Simulation summary

## orthorhombic Ag₅CuSn₂ in Pmm2, no. 25
PW91 results
elastic Debye temperature: 204.2 K

## orthorhombic CoCuGaSb in Pmc2₁, no. 26, (001) biaxial strain, ε = -2%
DFT-PBEsol results
density of states within about 0.2 eV of the Fermi level: 0.333 states/eV per atom
energy relative to the unstrained cell: 3.259 meV/atom
mean in-plane stress, positive in tension: -1.798 GPa

## HfGeSi2O8 in P3m1, at 3 GPa
DFT-r2SCAN results
lattice constant a: 5.508 Å
lattice constant c: 9.233 Å
density: 2.980 g/cm³
mean distance to the nearest neighbour: 1.641 Å
shortest distance from O to its first shell of neighbours: 1.590 Å
longest distance from O to its first shell of neighbours: 1.927 Å

## rhombohedral Ag₄AsF in R3̄m, no. 166, 2.5 GPa
PBE+D3(BJ) results
density of states within about 0.2 eV of the Fermi level: 0.177 states/eV per atom

## trigonal YInAlN₃ in P3̄m1, no. 164, ordered, space group P3̄m1, 33% unlike pairs
PBE+rVV10L results
computed band gap: 1.3 eV

## tetragonal SrLaGaO₄ in I4mm, no. 107, (110) biaxial strain, ε = +1.5%
PET-OMat-S+D3(BJ) (machine-learned potential) results
volume: 14 Å³/atom

## zinc-blende AlP in F-43m
PW91 results
volume: 21 Å³/atom

## hexagonal AgAu₄Sn in P6̄m2, no. 187
BLYP results
density of states within about 0.2 eV of the Fermi level: 0.249 states/eV per atom

## orthorhombic GeSiO₄ in Cmmm, no. 65, (001) biaxial strain, ε = +2%
PET-OMat-S+D3(BJ) (machine-learned potential) results
volume: 9 Å³/atom

## cubic CaTiFe₄ in F4̄3m, no. 216
DFT-PBEsol results
remark: doubtful
volume: 14 Å³/atom

## Ni2GeSi in P21
PET-OMat-S (machine-learned potential) results
energy of formation: -0.3 eV/atom

## matlockite-type SrFCl in P4/nmm, no. 129
DFT-r2SCAN results
remark: doubtful
hole mass (harmonic mean over directions): 1.625 m_e

## cubic FeP in F4̄3m, no. 216
DFT-PBEsol results
density of states within about 0.2 eV of the Fermi level: 0.664 states/eV per atom
mean Fermi velocity: 4.023 10⁵ m/s

## Bi2IrMnO6 in P4mm
revPBE results
computed band gap: 0.0 eV

## orthorhombic Mo₃Al₅ in Pmmm, no. 47
MACE-MPA-0 (machine-learned potential) results
remark: doubtful: it relaxed to a cell whose proportions differ from the given one's by over 8%; without LO-TO splitting
top optical phonon: 364 cm-1

## YIn5N6 in P-3m1
DFT-PBEsol results
lowest optical phonon at the zone centre (negative if imaginary): 61.57 cm⁻¹

## h-BN, (0001) biaxial strain, ε = -3%
PBE+rVV10L results
volume: 9 Å³/atom
experimental value: unstrained BN (P63/mmc): volume = 9.04 Å³/atom (diffraction)

## PbZnTe2, sheet, -0.5% biaxial strain in its plane
DFT-PBE results
remark: without LO-TO splitting
top optical phonon: 200 cm-1

## trigonal Y₂InN₃ in P3̄m1, no. 164, 15 GPa
PBE+D3(BJ)-ATM results
computed smallest direct gap: 1.921 eV

## tetragonal CdGeO₂ in P4mm, no. 99
LDA (VWN) results
computed smallest direct gap: 1.222 eV

## orthorhombic PbH₂ in Pnma, no. 62
DFT-PBE results
remark: doubtful: it includes the strain energy of another functional's geometry
energy of formation: 0.4 eV/atom

## tetragonal Sn₃STe₂ in I4/mmm, no. 139
DFT-PBEsol results
energy of formation: -0.3 eV/atom

## CsCl-type PdAl, 5 GPa
DFT-r2SCAN results
density of states within about 0.2 eV of the Fermi level: 0.294 states/eV per atom
mean Fermi velocity: 10.49 10⁵ m/s
melting point: 2049 K
experimental value: PdAl (Pm-3m) at ambient pressure: melting point = 1918 K

## monoclinic ZnGeN₂ in P2₁/c, no. 14
DFT-PBE results
lattice constant a: 5.555 Å
lattice constant b: 6.457 Å
lattice constant c: 5.538 Å
density: 5.553 g/cm³
mean distance to the nearest neighbour: 1.916 Å
β of the conventional cell: 91.22 °